{"compound": "C26H12F2N2O4", "space_group": "P21/c, no. 14", "system": "pressure: 2 GPa", "method": "rVV10", "atomic volume [Å³ per atom]": 9.1, "experiment": "C26H12F2N2O4 (P21/c) at ambient pressure: volume 10.64 Å³/atom (295 K, diffraction)"}
{"compound": "Ti4Mn3Pd", "space_group": "P4/mmm, no. 123", "system": "-0.8% [110] uniaxial strain", "method": "DFT-r2SCAN", "remark": "doubtful", "net spin moment [μ_B/atom]": 0.16}
{"compound": "HfTaS2Se2", "system": "sheet, +2.4% biaxial strain in its plane", "method": "DFT (LDA)", "density of electronic states g(E) within roughly 0.2 eV on either side of the Fermi level [states/eV per atom]": 0.361, "elastic strain energy [meV/atom]": 12.66, "average in-plane stress (tensile positive) [N/m]": 2.306}
{"compound": "FeNb2S6", "space_group": "Cm", "system": "-1.6% uniaxial strain along [010]", "method": "r2SCAN+D3(BJ)", "elastic strain energy [meV/atom]": 2.266, "uniaxial tensile stress (negative in compression) [GPa]": -2.522}
{"compound": "Ga2GeTe", "space_group": "Aem2, no. 39", "method": "DFT-r2SCAN", "electron effective mass [m₀]": 0.03}
{"compound": "TaAg5", "space_group": "P4/mmm, no. 123", "method": "SevenNet-l3i5 (machine-learned potential)", "atomic volume [Å³ per atom]": 18.0}
{"compound": "Ti4AgAl5", "space_group": "P4/mmm", "system": "+2.4% uniaxial strain along [001], other dimensions held", "method": "DFT-HSE06", "calculated VBM–CBM gap [eV]": 0.00}
{"compound": "Cr2Mn", "space_group": "C2/m, no. 12", "method": "DFT-PBEsol", "density of electronic states g(E) within roughly 0.2 eV on either side of the Fermi level [states/eV per atom]": 1.226}
{"compound": "Ga3Al3Sb2PAs3", "space_group": "Cm", "system": "-3% uniaxial strain along [100]", "method": "DFT-HSE06", "calculated VBM–CBM gap [eV]": 1.19}
{"compound": "AsF4", "space_group": "P1, no. 1", "method": "PET-MAD-S 1.6+D3(BJ) (machine-learned potential)", "atomic volume [Å³ per atom]": 14.0}
{"compound": "chalcopyrite-type CuPN2", "system": "+0.8% (100) biaxial strain", "method": "DFT-r2SCAN", "elastic strain energy [meV/atom]": 1.186, "avg. in-plane stress (+ = tension) [GPa]": 2.785}
{"compound": "ScIrCo2", "space_group": "P4/mmm, no. 123", "system": "using the ScIrRh2 cell parameters", "method": "HSEsol", "density of electronic states g(E) within roughly 0.2 eV on either side of the Fermi level [states/eV per atom]": 0.387, "spin polarization ratio near the Fermi energy [%]": -54.27, "maximum site-projected spin moment [μ_B]": 1.993}
{"compound": "In2Al6As7Bi", "space_group": "P3m1, no. 156", "method": "GFN1-xTB (tight binding)", "remark": "without LO-TO splitting", "highest-frequency Γ mode without LO–TO splitting [cm^-1]": 340}
{"compound": "GaTlBi2", "space_group": "Ama2, no. 40", "method": "DFT-PBEsol", "enthalpy of formation [eV atom⁻¹]": 0.16}
{"compound": "Ru2Cu7Al3", "space_group": "I-4m2", "system": "+2% biaxial strain in the (001) plane", "method": "DFT-PBEsol", "net spin moment [μ_B/atom]": 0.00}
{"compound": "TaSn2", "space_group": "P6222, no. 180", "method": "DFT-r2SCAN", "polycrystalline transverse sound velocity [km/s]": 2.603, "θ_D from elastic constants [K]": 314.1}
{"compound": "CuSnZn2O4", "space_group": "Pmm2, no. 25", "method": "MS1", "maximum site-projected spin moment [μ_B]": 0.696}
{"compound": "LaIr2Zn2", "space_group": "I4/mmm, no. 139", "method": "vdW-DF2", "atomic volume [Å³ per atom]": 20.6}
{"compound": "Mg5S3Se2", "space_group": "Immm", "method": "evGW0@PBEsol", "calculated smallest direct gap [eV]": 3.251}
{"compound": "PtAgF6", "space_group": "R-3", "system": "at 4 GPa", "method": "DFT-r2SCAN", "remark": "doubtful: a missing or small moment may come from starting with too little spin, or none", "density of electronic states g(E) within roughly 0.2 eV on either side of the Fermi level [states/eV per atom]": 0.970}
{"compound": "Rb2SiH5F", "space_group": "I4mm, no. 107", "method": "DFT (LDA)", "enthalpy of formation [eV atom⁻¹]": -0.83}
{"compound": "WTi2Al3", "space_group": "Amm2, no. 38", "system": "-2.4% [001] uniaxial strain", "method": "DFT-PBEsol", "density of electronic states g(E) within roughly 0.2 eV on either side of the Fermi level [states/eV per atom]": 0.703, "elastic strain energy [meV/atom]": 3.285, "uniaxial tensile stress (negative in compression) [GPa]": -2.575}
{"compound": "chalcopyrite CdSiP2", "system": "under uniaxial strain of -2.4% in the [110] direction, other dimensions fixed", "method": "GLLB-SC", "hole effective mass (harmonic mean over directions) [m₀]": 0.339, "experiment": "unstrained CdSiP2 (chalcopyrite, I-42d): hole mass 0.7 m_e"}
{"compound": "SrCu3Ge4O12", "space_group": "Im-3", "system": "+1% biaxial strain in the (001) plane", "method": "DFT-PBEsol", "atomic volume [Å³ per atom]": 9.8}
{"compound": "Ge4STe3", "space_group": "R3m", "method": "DFT-r2SCAN", "arithmetic mean of the Voigt and Reuss shear moduli [GPa]": 22.59, "E_Hill [GPa]": 55.87, "elastic modulus C11 [GPa]": 86.04, "elastic modulus C12 [GPa]": 22.63, "elastic modulus C13 [GPa]": 25.52}
{"compound": "Rb4KNaSb2", "space_group": "P-6m2, no. 187", "method": "DFT-r2SCAN", "cell length a [Å]": 5.975, "c-axis lattice parameter [Å]": 11.48, "density ρ [g cm⁻³]": 3.029, "avg. NN distance r_NN [Å]": 3.616}
{"compound": "Mn2Fe2PdNi3", "space_group": "C2/m, no. 12", "method": "DFT-HSE06", "calculated VBM–CBM gap [eV]": 0.00}
{"compound": "NaBeAs", "space_group": "P63/mmc, no. 194", "system": "-2% (10-10) biaxial strain", "method": "DFT (LDA)", "elastic strain energy [meV/atom]": 5.469, "avg. in-plane stress (+ = tension) [GPa]": -2.578}
{"compound": "TaWO5", "space_group": "C2/c, no. 15", "method": "v2-sregTM", "density of electronic states g(E) within roughly 0.4 eV on either side of the Fermi level [states/eV per atom]": 0.384}
{"compound": "C6H3F3", "space_group": "C2/c, no. 15", "system": "pressure: 6 GPa", "method": "rVV10", "lowest zone-center optical phonon frequency (negative if imaginary) [cm^-1]": 56.25}
{"compound": "Sc3CoCu2", "space_group": "P4/mmm", "method": "TM", "net spin moment [μ_B/atom]": 0.06}
{"compound": "RuF2I2", "space_group": "Cmmm, no. 65", "method": "rVV10+SOC", "remark": "not the ground state", "maximum site-projected spin moment [μ_B]": 0.828, "maximum absolute m_orb over all atomic sites [μ_B]": 0.083}